Calculated properties

- ZrTiSi2 (space group Pmm2), at 6 GPa: DFT-r2SCAN a 3.714 Å, lattice constant b 7.539 Å, cell parameter along the c axis 8.970 Å, mass density 5.165 g/cc, mean nearest-neighbour (NN) spacing 2.633 Å, shortest Ti–neighbor distance in the first coordination shell 2.575 Å
- BaCu2As2 (barium copper arsenide) (space group P4/nmm): DFT-r2SCAN heat of formation -0.6 eV/atom
- HfZr2Ni4Ge4 (hafnium zirconium nickel germanide) (space group Immm), uniaxially strained by +0.5% along [100]: DFT-HSE06 electronic DOS in a window of about ±0.4 eV centered on the Fermi energy 0.298 states/eV per atom, strain energy 0.262 meV/atom, uniaxial stress (+ tensile, − compressive) 1.127 GPa
- Li2SrCrO4 (lithium strontium chromium oxide) (space group I-42m): LC-ωPBE lowest optical-branch frequency at the BZ center (negative for an imaginary mode) 176.1 cm⁻¹
- Np (neptunium) (space group P4/nmm): DFT-HSE06 mean atomic volume 18 Å³ per atom; vs experiment: Np (Pnma): volume 19.22 Å³/atom (diffraction)
- Cs2TlCl5 (cesium thallium chloride) (space group I4mm): DFT-PBEsol lowest optical-branch frequency at the BZ center (negative for an imaginary mode) 22.38 cm⁻¹, direction-averaged optical dielectric constant 2.953, isotropically averaged refractive index n(λ → ∞) 1.718
- Mo-Mn-Ir compound MoMnIr6 (space group P-6m2): DFT-HSE06 (remark: not the ground state) mean atomic volume 14 Å³ per atom
- Hf3ZrRu4 (space group C2/m): BLYP electronic DOS in a window of about ±0.4 eV centered on the Fermi energy 0.347 states/eV per atom